DFT results

Within HISS, Cu3Nb2O8 (P-1) (remark: not the ground state; doubtful) is found to have a calculated widest band gap in the vicinity of the Fermi level of 3.840 eV. Experiment gives Cu3Nb2O8 (P-1) a band gap of 2.5 eV (film, 145 nm, 295 K, UV-vis absorption edge). Within DFT-HSE06, the (010) surface of HfZrGe2 (Pmc21) (10.7 Å film) is found to have an E_vac − E_F of 3.81 eV. Within r2SCAN+SOC, the point defect Re_Al in L12 TiAl3 (Pm-3m) (1 out of 24) is found to have an energy of substitution of -0.43 eV. Within DFT-PBEsol, the point defect Bi_As in a sheet of Ni5AsTe2 (1 out of 4) is found to have an energy of substitution of 0.84 eV. Within v2-sregTM, the point defect Cd_Rh (site 1 of 2) in NbRh (Pmma) (1 out of 12) is found to have an average DOS within approximately ±0.4 eV of the Fermi level of 0.872 states/eV per atom. The point defect W_V in L10 VIr (P4/mmm) (1 out of 16) was studied in BEEF-vdW, where its average DOS within approximately ±0.4 eV of the Fermi level equals 1.084 states/eV per atom. Within DFT-PBEsol, the (11-20) NiCuF6 surface (R-3) (t_film = 12.2 Å) is found to have a γ_surf of 0.73 J m⁻². Within TM, Ga substituting for Al (next to 9 Al and 3 Ni) in NiAl (P-3m1) (1 in 27) (remark: doubtful) is found to have a degree of spin polarisation around E_F of -32.88 % and a largest atomic spin magnetic moment of 0.597 μB.